compound  space group  system  method  remark  result  experiment
rhombohedral Ti₄Ag  R3̄m, No. 166  -  EAM (force field)  -  shear modulus (Hill average) 31.94 GPa; Young's modulus (Hill average) 86.38 GPa; elastic constant C11 157.2 GPa; elastic constant C12 75.27 GPa; elastic constant C13 60.67 GPa; elastic constant C33 169.4 GPa  -
Fe3Al2Sn  P-3m1  -  HSE12s  -  density of states within about 0.2 eV of the Fermi level 0.269 states/eV per atom; spin polarisation near the Fermi level -47.30 %; largest spin moment on one atom 2.701 μB  -
tetragonal GdOCl  P4/nmm, No. 129  under uniaxial strain of +1.5% in the [001] direction  optB86b-vdW+U+SOC  -  theoretical band gap 4.50 eV  -
tetragonal W₇Nb  P4/mmm, No. 123  under uniaxial strain of +1.2% in the [110] direction  r2SCAN  -  mean transverse strain -0.308 %  -
orthorhombic Sn₂Y  Cmcm, No. 63  ε_biax = +2.4% in the (001) plane  PBEsol  -  volume 26.0 Å³ per atom  -
rhombohedral Al₄CuAg₂  R3m, No. 160  ε_biax = -2% in the (0001) plane  EAM (force field)  doubtful: it relaxed to a cell whose proportions differ from the given one's by over 8%  volume 15.8 Å³ per atom  -
orthorhombic CuUCsSe₃  Cmcm, No. 63  ε_biax = +1.5% in the (100) plane  LDA  -  net magnetic moment 0.33 μB per atom  -
cubic Kr  Fm3̄m, No. 225  -  r2SCAN+D3(BJ)  -  shear modulus (Hill average) 1.89 GPa; Young's modulus (Hill average) 4.73 GPa; elastic constant C11 4.63 GPa; elastic constant C12 2.39 GPa; elastic constant C44 2.69 GPa  -
tetragonal ZnCd₂Mg₃Te₆  P4̄m2, No. 115  [001] axis strained by +1.5%, remaining dimensions unchanged  HSE06  -  theoretical smallest direct gap 2.266 eV; energy relative to the unstrained cell 1.033 meV/atom; uniaxial stress, positive in tension 0.774 GPa  -
orthorhombic SnHgCu₂S₂Te₂  Fmm2, No. 42  -  r2SCAN  -  density of states within about 0.2 eV of the Fermi level 0.084 states/eV per atom  -
hexagonal AlPdSr  P6̄2m, No. 189  cell parameters taken from SrPdIn  r2SCAN  -  theoretical band gap 0.00 eV  -
orthorhombic Ni₃Co₃FeMn  Cccm, No. 66  ε_biax = +2% in the (001) plane  r2SCAN  -  density of states within about 0.4 eV of the Fermi level 0.714 states/eV per atom; spin polarisation near the Fermi level -58.92 %; largest spin moment on one atom 3.542 μB; energy relative to the unstrained cell 4.533 meV/atom; mean in-plane stress, positive in tension 2.726 GPa  -
C4H6O2S2  P-1  at 3 GPa  r2SCAN+rVV10  -  volume 9.0 Å³ per atom  C4H6O2S2 (P-1) at ambient pressure: volume 10.92 Å³/atom (153 K, diffraction)
monoclinic ordered Hg₀.₂Zn₀.₈S₀.₄Te₀.₆  Cm, No. 8  -  AM05  doubtful: it includes the strain energy of another functional's geometry  formation energy -0.37 eV per atom  -
CaCrO2  P4/mmm  -  r2SCAN  not the ground state  volume 12.1 Å³ per atom  -
monoclinic SnAg₄  C2/m, No. 12  -  MACE-MPA-0 (machine-learned potential)  doubtful  elastic constant C44 27.50 GPa; Poisson's ratio (Hill average) 0.379; longitudinal speed of sound in a polycrystal 3.121 km/s; transverse speed of sound in a polycrystal 1.379 km/s; elastic Debye temperature 173.2 K  -
monoclinic In₂Bi₂Sb₂Se₉  C2/m, No. 12  -  LDA  -  theoretical band gap 0.28 eV  -
Ca4AgGeN2  Amm2  -  HSE06  -  density of states within about 0.2 eV of the Fermi level 0.085 states/eV per atom  -
K2NiF4-type Ca₂GeO₄  -  -  B1WC  -  theoretical band gap 4.82 eV  -
monoclinic B₈AsP₃Sb₄  C2, No. 5  -  r2SCAN  -  mean distance from the B site to its 4 nearest neighbours 2.136 Å  -
Heusler InAg₂Gd  -  -  WC  -  density of states within about 0.2 eV of the Fermi level 0.415 states/eV per atom; mean Fermi velocity 6.314 10⁵ m/s; spin polarisation near the Fermi level -25.82 %; largest spin moment on one atom 6.997 μB  -
tetragonal Mn₈CrVHf₆  I4/mmm, No. 139  -  PBEsol  doubtful; without LO-TO splitting  highest zone-center phonon frequency 300 cm⁻¹  -
PbTi4O9  C2  on the lattice of PbGe4O9  SG4  -  theoretical band gap 2.76 eV  -
monoclinic Al₃Ga₅N₅As₃  Pm, No. 6  -  HSE06  doubtful: it includes the strain energy of another functional's geometry  formation energy -0.03 eV per atom  -